Compound; Space group; System; Method; Remark; Result; measured
AlAuZr₄N₂; No. 187; -; r2SCAN; -; resistivity at 300 K 38 μΩ cm; -
Bi₂Mg₆N; No. 225; -; PBEsol; -; volume 20 Å³ per atom; -
Ti₂ZrTe₆; No. 162; -; r2SCAN+rVV10; -; bulk modulus 30 GPa; -
In₂Si₂S₃O₃; No. 1; -; r2SCAN; -; volume 17 Å³ per atom; -
cobalt mononitride (CoN); No. 216; -; r2SCAN; -; "lattice constant a 4.214 Å; density 6.473 g/cm³; mean distance to the nearest neighbour 1.825 Å"; a = 4.28 Å (powder, X-ray diffraction)
AlGa₃P₂As₂; No. 156; +2.4% uniaxial strain along [1-100], other dimensions held; r2SCAN50; -; computed smallest direct gap 3.841 eV; -
BiScSr₂O₆; No. 148; -; HSE06; doubtful; hole mass (harmonic mean over directions) 1.149 m_e; -
Pd₂PtMg; No. 123; +2% biaxial strain in the (001) plane, other dimensions held; r2SCAN; -; lowest optical phonon at the zone centre (negative if imaginary) 112.3 cm⁻¹; -